hexagonal gallium mononitride / B3LYP / calculated band gap 3.47 eV [observed: band gap = 3.39 eV (2H, 300 K)]
stannous sulfide (P4/nmm, tetragonal) / r²SCAN+rVV10 / calculated band gap 0.40 eV [observed: SnS (orthorhombic (GeS-type, Pnma)): band gap = 1.16 eV (single crystal, 20 K, x-polarised optical absorption)]
baddeleyite-type hafnium(IV) oxide, under uniaxial strain of +2.4% in the [010] direction, other dimensions fixed / r2SCAN / calculated band gap 4.52 eV [observed: unstrained HfO2 (monoclinic, P21/c): band gap = 5.7 eV]
Cs2BaSnBr2Cl4 (I4/mmm), on the lattice of Cs2PbSnBr2Cl4 / PBEsol / calculated band gap 2.83 eV
TiW intermetallic (R3̄m, rhombohedral) / r2SCAN / calculated band gap 0.00 eV
rock-salt rubidium fluoride (Fm3̄m, cubic) / GLLB-SC / calculated band gap 11.26 eV [observed: band gap = 10.4 eV]
BiPS₃, ultrathin sheet / HSE06@PBE / calculated band gap 1.45 eV
theta-aluminum(III) oxide / HSE06+D3(BJ) / calculated band gap 6.27 eV [observed: band gap = 7.4 eV (θ)]
half-Heusler ScNiBi (F-43m) / HSE06 / calculated band gap 0.28 eV
HfTaCo₆Al₄ intermetallic (Pmm2, orthorhombic) / r2SCAN / calculated band gap 0.00 eV
SnCSi₂O₈ (Pmmm, orthorhombic) / PBEsol / calculated band gap 0.00 eV
AlGaPSb (I2₁2₁2₁, orthorhombic), [100]–[001] shear strain: +5.4% / PBE / calculated band gap 0.30 eV
Cd2Al3GaS8 (C2), +3% biaxial strain in the (010) plane / PBEsol / calculated band gap 2.39 eV
Sr₂ZnMoO₆ (strontium zinc molybdenum oxide) (Fm3̄m, cubic) / LDA / calculated band gap 2.13 eV [observed: Sr2ZnMoO6 (I4/m): band gap = 2.7 eV (powder, diffuse reflectance)]
Ba2BiTaO6 (Pmm2) / HSE06@PBE / calculated band gap 3.09 eV [observed: Ba2BiTaO6 (R-3): band gap = 3.2 eV (film, 40 nm, optical absorption)]
Ti₃SiO₈ (C2/m, monoclinic) / HSEsol / calculated band gap 2.93 eV
aluminum orthotantalate (C2/m, monoclinic), uniaxially strained by -2.25% along [010] / HSE06@PBE / calculated band gap 6.12 eV
MnTi₂O₄ (manganese titanium oxide) (Fd3̄m, cubic), uniaxially strained by +1.5% along [110] / PBEsol / calculated band gap 0.00 eV
Ge3SSeTe (P3m1) / HSE06 / calculated band gap 0.65 eV
tausonite (strontium titanium trioxide), relaxed from Pm-3m / GW (G0W0 from PBE) / calculated band gap 3.38 eV [observed: band gap = 3.22 eV (ellipsometry)]
magnesium monosulfide (P4/nmm, tetragonal), pressurized to 2 GPa / PBE / calculated band gap 2.09 eV
lanthanum aluminium oxide (I4/mcm, tetragonal) / PBE0 / calculated band gap 5.73 eV [observed: LaAlO3 (perovskite): band gap = 5.6 eV (d-state bandgap)]
perovskite TaSrNO₂, +1.5% isotropic strain within the (100) plane / PBEsol / calculated band gap 0.84 eV [observed: unstrained TaSrNO2 (perovskite, I4/mcm): band gap = 2.2 eV]
silver aluminium oxide (R3m, rhombohedral), pressurized to 4.5 GPa / SCAN / calculated band gap 1.46 eV [observed: AgAlO2 (orthorhombic β, Pna21) at ambient pressure: band gap = 2.95 eV]